1. wurtzite AlSb (P63mc), -1% biaxial strain in the (11-20) plane: HSE06@PBE theoretical E$_g$ (direct) 1.487 eV; vs measured: unstrained AlSb (zincblende, F-43m): smallest direct gap = 2.3 eV (0 K, at zone centre)
2. MnNiP (P-62m), +1.6% biaxial strain in the (0001) plane: PBE net magnetic moment μ 0.79 μ_B/atom
3. RbScHf$_2$O$_6$ (#38), at 7.5 gigapascals: PBE V/N 13.5 Å³ per atom
4. cubic perovskite AgTaO$_3$, under biaxial strain of +1.5% in the (001) plane: PBEsol theoretical density 8.815 g cm⁻³, mean distance to the closest neighbouring atom 2.152 angstrom, min. O–1NN distance 1.966 angstrom, distance from oxygen to the furthest atom in its first coordination sphere 2.008 angstrom, out-of-plane strain normal to (001) -0.644 %; vs measured: unstrained AgTaO3 (perovskite type): density = 9.244 g/cm³ (X-ray cell volume)
5. ZrTi$_3$Si$_4$ (#25): PBEsol ΔH$_f$ -0.60 eV/atom
6. Sn$_5$ZnO$_6$ (#8): PBEsol harmonic mean of the directional hole effective masses 0.946 mₑ
7. ScInAl$_2$O$_6$ (#164), at 3 gigapascals: GW (G₀W₀@PBE) theoretical E$_g$ (direct) 5.078 eV
8. FeNiB$_2$ (#26), under biaxial strain of +2.25% in the (001) plane: PBEsol theoretical energy band gap 0.00 eV
9. CaIn (#221), ε_[111] = -2%, uniaxial: PBE density of states within about 0.2 eV of the Fermi energy 0.494 states/eV per atom, mean Fermi velocity ⟨v$_F$⟩ 8.758 10⁵ m/s, E$_{strain}$ 2.971 meV/atom, stress along the uniaxial loading direction (positive for tension) -1.688 GPa
10. β-InSe (P63/mmc): HSE06 theoretical energy band gap 1.12 eV; vs measured: band gap = 1.34 eV (as the energy of the lowest free exciton, at 17 K, by optical absorption, on a single crystal)
11. CuAlCl$_2$Br$_2$ (#8), ε_[010] = +2%, uniaxial: PBE+D3(BJ) distance from chlorine to the furthest atom in its first coordination sphere 2.391 angstrom, strain averaged over the two transverse directions -0.510 %
12. CuSiP$_2$ (#122), under biaxial strain of +2.4% in the (001) plane: PBE density of states within about 0.2 eV of the Fermi energy 0.583 states/eV per atom, E$_{strain}$ 6.532 meV/atom, average of the two in-plane principal stresses (tension taken as positive) 2.398 GPa
13. MnFe2Ni9 (P-3m1): SevenNet-l3i5 (machine-learned potential) (remark: without LO-TO splitting) highest optical phonon frequency at Γ 279 cm-1
14. InGaAs$_2$ (#8): PBEsol lattice parameter along the a axis 13.84 angstrom, b 4.162 angstrom, lattice parameter c 11.75 angstrom, theoretical density 5.451 g cm⁻³, mean distance to the closest neighbouring atom 2.500 angstrom
15. Sb$_2$Se$_2$Te (#160), under biaxial strain of +2% in the (0001) plane: PBE+D3(BJ) (remark: without LO-TO splitting) highest optical phonon frequency at Γ 183 cm-1
16. ScCl3 (R-3), +1.5% biaxial strain in the (0001) plane: PBE+D3(BJ) (remark: doubtful) electron effective mass m* 5.09 mₑ
17. Cu2PbGeS4 (I-4), -1.2% biaxial strain in the (001) plane: PET-MAD-S 1.6 (machine-learned potential) lowest optical-branch frequency at the BZ center (negative for an imaginary mode) 29.74 cm-1
18. CaF2-type CoSi$_2$, under biaxial strain of -0.8% in the (001) plane: MACE-MPA-0 (machine-learned potential) E$_{strain}$ 0.865 meV/atom, average of the two in-plane principal stresses (tension taken as positive) -1.339 GPa
19. Ba$_2$SrTi$_3$O$_9$ (#38), under biaxial strain of -0.5% in the (001) plane: PBEsol E$_{strain}$ 0.826 meV/atom, average of the two in-plane principal stresses (tension taken as positive) -1.867 GPa
20. ScYTi$_2$O$_6$ (#155), at 4.5 gigapascals: LDA net magnetic moment μ 0.12 μ_B/atom
21. Hf3ZrS8 (P-4m2): vdW-DF-cx (remark: doubtful: it includes the strain energy of another functional's geometry) ΔH$_f$ -1.55 eV/atom
22. InAl5P2As4 (Pmm2), -1.2% biaxial strain in the (010) plane: PET-OMat-S (machine-learned potential) V/N 23.1 Å³ per atom
23. PdCu$_5$Sn$_2$ (#25): PBE theoretical density 9.186 g cm⁻³, mean distance to the closest neighbouring atom 2.674 angstrom, lattice parameter along the a axis 4.406 angstrom, b 5.591 angstrom, lattice parameter c 4.854 angstrom, average distance from the Cu site to its 12 nearest neighbors 2.756 angstrom
24. Cd$_2$HgSTe$_2$ (#44), ε_[001] = -1.6%, uniaxial: r2SCAN V/N 31.8 Å³ per atom